First-principles data

According to derived from HSE06 and from a hydrogen-like model (on r²SCAN+rVV10's band mass), Li_Zn in HgZn3Te4 (mercury zinc telluride) (Pmn2_1) has an impurity acceptor level depth, measured from the closest band edge of 0.05 eV.
At the HSE level, Ca3AlAs3 (calcium aluminum arsenide) (Pnma) shows a computed min. direct gap of 1.35 eV and a computed Eg^SOC of 1.26 eV.
At the r²SCAN+rVV10 level, the (211) surface plane of vanadium (Pm-3n) shows an E_surf of 3.0 J m⁻². In the lab, V (bcc, Im-3m) shows a mean surface energy of 2.5 J/m².
At the r²SCAN+rVV10 level, CaCu5-type LaNi5 (P6/mmm) shows an elastic shear modulus of 66 GPa and a Young's modulus of 172 GPa. Measurements on it find a shear modulus of 59.2 GPa (ultrasound) and a Young's modulus of 162.8 GPa (0 K, resonant ultrasound).